Computed values

SnZnO2 (space group P4mm), pressure: 1 GPa by r2SCAN+rVV10 → average DOS within approximately ±0.4 eV of the Fermi level 0.142 states/eV per atom
copper indium oxide (space group P3m1), (0001) plane strained biaxially by -2.25% by DFT-LDA → volume per atom 13.0 Å³/atom; vs observed: unstrained CuInO2 (R-3m): volume 13.60 Å³/atom (diffraction)
BaPbSn2O6 (space group Pm) by GGA-PBEsol → average electron effective mass 0.22 m₀
Cd4HgS5 (space group I-4) by GGA-PBE → volume per atom 26.6 Å³/atom
zinc oxide by GGA-PBEsol → a-axis length 3.238 angstrom, lattice constant c 5.226 angstrom, density 5.698 g cm⁻³, average nearest-neighbor distance 1.973 angstrom; vs observed: a = 3.25, c = 5.204 Å (bulk), density 5.606 g/cm³ (bulk)
niobium nitride (space group Fm-3m) by DFT-LDA → volume per atom 10.2 Å³/atom; vs observed: volume 10.52 Å³/atom (diffraction)
TaSn2Se6 (space group P-3m1), using the VSn2Se6 cell parameters by rev-vdW-DF2 → average DOS within approximately ±0.2 eV of the Fermi level 0.269 states/eV per atom
CdHgZnS3 (space group P3m1) by PBE0 → calculated VBM–CBM gap 2.03 eV
magnesium orthogermanate (space group P-3m1), +0.8% uniaxial strain parallel to [11-20] by GGA-PBE → calculated VBM–CBM gap 3.33 eV; vs observed: Mg2GeO4 (spinel, Fd-3m): optical gap 5.1 eV (film, spectroscopic ellipsometry)
RbNaO (space group P4/nmm) by GGA-PBEsol → volume per atom 22.4 Å³/atom
ScZn3C2 (space group P6/mmm) by PET-OMat-S (machine-learned potential) → volume per atom 12.5 Å³/atom
CsCl-type ZrRu, +2.4% equibiaxial strain in (001), other strain components zero by GGA-PBEsol → average nearest-neighbor distance 2.844 angstrom, minimum first-shell coordination distance d_min of Ru 2.844 angstrom, longest Ru–neighbour distance in the first coordination sphere 2.844 angstrom
Cr6Zn6B (space group Fd-3m) by GGA-PBE → E_form 0.20 eV per atom
Mg10GeBi (space group C2) by GGA-PBE (remark: doubtful: the k-mesh, or the interpolation on it, may be too coarse) → average DOS within approximately ±0.4 eV of the Fermi level 0.442 states/eV per atom
hcp copper (space group P6_3/mmc) by GFN1-xTB (tight binding) → relative energy E_rel (reference: I4/mmm structure) -15.56 meV per atom
MgCdPb2O4 (space group Pm), strained +1.8% in shear between [001] and [010] by mBJ (remark: doubtful) → directionally averaged hole effective mass (harmonic mean) 3.040 m₀
chromium oxybromide, freestanding sheet, under an in-plane biaxial strain of +3% by HSEsol (remark: doubtful: the step to a band edge, which was taken from another method's bands, may not hold here) → calculated VBM–CBM gap 2.81 eV
gallium(II) sulfide, freestanding sheet by HSE06@PBE → calculated VBM–CBM gap 3.35 eV
AuCu3-type YTl3 by GGA-PBEsol → bulk modulus B 59 GPa
Cd2HgSeTe2 (space group I-4m2) by GGA-PBEsol → volume per atom 32.3 Å³/atom
ordered AlP0.8Sb0.2 (space group Imm2), using the Ga5P4Sb cell parameters by GGA-PBE → average nearest-neighbor distance 2.412 angstrom, mean bond length between the Al site and its 4 nearest neighbours 2.447 angstrom
MoAg (space group Pm-3m) by r²SCAN → average DOS within approximately ±0.2 eV of the Fermi level 1.272 states/eV per atom, avg. Fermi velocity vF 4.191 10⁵ m/s
Sn3S2Se4 (space group P3m1), uniaxial ε_[1-100] = +1.5%, ε⊥ = 0 by r2SCAN+D3(BJ) → average nearest-neighbor distance 2.658 angstrom, minimum first-shell coordination distance d_min of Sn 2.608 angstrom, longest Sn–neighbour distance in the first coordination sphere 2.718 angstrom
L12 MnNi3 (space group Pm-3m) by TPSS → net spin moment 1.24 μ_B/atom; vs observed: saturation moment per atom 1.02 μB (Cu3Au type (L1_2))
CdZn4SSe4 (space group R3m), -0.75% uniaxial strain parallel to [0001] by PET-OMAD-S (machine-learned potential) → volume per atom 22.7 Å³/atom
Fe2PtNi (space group Cmmm) by EAM (force field) → volume per atom 11.8 Å³/atom
antifluorite K2Se (space group Fm-3m) by PET-MAD-S 1.6 (machine-learned potential) → volume per atom 37.5 Å³/atom; vs observed: volume 37.69 Å³/atom (diffraction)
NbMo7N8 (space group P3m1) by LAK → average DOS within approximately ±0.4 eV of the Fermi level 0.416 states/eV per atom
LaLuO3 (space group P3m1), +1.6% biaxial strain in the (0001) plane, other dimensions held by HSE → calculated VBM–CBM gap 5.70 eV; vs observed: unstrained LaLuO3 (perovskite, Pnma): optical gap 5.6 eV
Ga2S2Se (space group Imm2) by GGA-PBEsol → wavenumber of the lowest-lying optical phonon at the Brillouin zone centre (negative if imaginary) 41.61 1/cm
L12 Pt3In (space group Pm-3m) by rSCAN → E_form -0.43 eV per atom
Cd4TeSeS2 (space group Cm) by MS2 → calculated smallest direct gap 0.782 eV